Calculations on the (100) surface of Ga4GeSb2Te in I-42m (15.1 Å film) with HISS yield an ionisation energy of 4.7 eV.
With PBEsol, we obtain for the beryllium diphosphide(001) surface in C2/c (7.5-Å-thick slab) an ionisation energy of 4.4 eV.
Calculations on the (001) surface of BeTlBr3 in C2/m (16.3 Å film) with r²SCAN+rVV10 yield an ionisation energy of 6.8 eV.
With AM05, we obtain for the point defect Te_{S} (next to 2 Sn and 1 Ti) in a sheet of TiSn3S2Se6 (Te doping level: 25%) (remark: doubtful) an ionisation energy of 5.8 eV.
Calculations on the NiAs-type magnesium telluride(11-20) surface in P6_3/mmc (12.5-Å-thick slab) with HSE06 yield an ionisation energy of 6.2 eV.
With HISS+SOC, we obtain for the (010) surface of Cd4S3Te in Cm (6.4 Å film) an ionisation energy of 6.5 eV.
With r²SCAN+D3(BJ)-ATM, we obtain for the Rb2SrSn2Se4(010) surface in C2/m (8.4-Å-thick slab) an ionisation energy of 4.2 eV.
Calculations on the Ca2AsI(11-20) surface in R-3m (4.3-Å-thick slab) with AM05 yield an ionisation energy of 3.8 eV.
Calculations on the Cs2Po5(001) surface in C2/m (5.3-Å-thick slab) with PBEsol yield an ionisation energy of 3.2 eV.
Calculations on a thin film exposing the (10-10) face of NaSrBi (≈7-Å-thick layer with the outermost Sr substituted by Ba, indices in the ordered crystal's lattice basis) with LDA yield an ionisation energy of 3.0 eV.
Calculations on the ordered Ga0.2Al0.8P0.8As0.2(100) surface in Imm2 (7.8-Å-thick slab) with r2SCAN yield an ionisation energy of 5.9 eV.
Calculations on the (11-20) surface of Cs2K2HgSb2 in R-3m (12.2 Å film) with LDA yield an ionisation energy of 2.4 eV.
Calculations on the ordered GaP0.75Sb0.25(010) surface in Cm (5.9-Å-thick slab) with HISS+SOC yield an ionisation energy of 5.8 eV.
In the lab, Cu2SnS3 (Cc) shows an ionisation energy of 5.18 eV (powder, photoemission yield spectroscopy). Calculations on the dicopper tin trisulfide(010) surface in Imm2 (17.1-Å-thick slab) with HSEsol (remark: doubtful: this k-mesh is coarse for a metal) yield an ionisation energy of 5.4 eV.
With HSE06+D3, we obtain for a sheet of Hf2S3Te in C2/m (1 layer) an ionisation energy of 5.4 eV.
With TASK, we obtain for the (010) surface of InAl2AsSb2 in Imm2 (6.5 Å film) an ionisation energy of 5.3 eV.
With WC, we obtain for the (001) surface of ZnO2 in Pa-3 (4.9 Å film) an ionisation energy of 5.4 eV.
Calculations on the RbScGeBr6(11-20) surface in P312 (3.5-Å-thick slab) with sX-LDA yield an ionisation energy of 6.8 eV.
With LDA, we obtain for the KLi2As(010) surface in Pmmn (9.9-Å-thick slab) an ionisation energy of 3.1 eV.
With PBEsol, we obtain for the point defect V_{Si}^0 (site 2 of 2) in a sheet of silicon diarsenide (48 atoms/cell) an ionisation energy of 5.1 eV.
With HSEsol, we obtain for the RbK4CuSb2(11-20) surface in R-3m (11.8-Å-thick slab) an ionisation energy of 2.7 eV.
Calculations on an isolated sheet of ordered Sn0.5Ge0.5Te in Pmc2_1 (number of layers: 3) with MGGAC (remark: doubtful) yield an ionisation energy of 4.0 eV.
With vdW-DF3-opt1, we obtain for the BaGeOsO6(11-20) surface in P312 (7.7-Å-thick slab) an ionisation energy of 5.7 eV.
Calculations on the Pb2HgS3(100) surface in C2/m (6.0-Å-thick slab) with PBEsol yield an ionisation energy of 4.4 eV.